DFT results

formula  symmetry  case  method  volume per atom [Å^3/atom]  experimental value
tetragonal Ag1 Bi1 Li2 S4  I4̄2m  -  optB88-vdW  23.3  -
cubic Al1 Co7  Fm3̄m  -  OFR2  10.7  -
orthorhombic Al1 As3 Ga3 P1  Pmm2  -  DFT (PBEsol)  22.1  -
monoclinic Cd1 Ge1 O5 Sn1  C2/c  -  MACE-MPA-0 (machine-learned potential)  13.3  -
tetragonal Cl2 H1 Rb1  I4/mcm  -  r2SCAN+D4  25.8  -
monoclinic Hf1 Nb7 Ta1  Cm  -  hybrid DFT (HSE06)  18.3  -
In6AsPS4  C2/m  -  hybrid DFT (HSE06)  22.5  -
cubic Cr1 Mo2 W1  F4̄3m  biaxially strained by -2.25% in the (001) plane  hybrid DFT (HSE06)  14.1  -
hexagonal Te1 Zr1  P6₃mc  -  DFT (r2SCAN)  28.8  Te1 Zr1 (P-6m2): volume 23.68 Å³/atom (diffraction)
rhombohedral F6 Pb1 Pd1  R3̄m  -  DFT-LDA  12.3  -
TaNiSb  P63/mmc  -  DFT (PBEsol)  15.9  -
tetragonal C1 Sn2  I4̄m2  -  HISS  21.4  -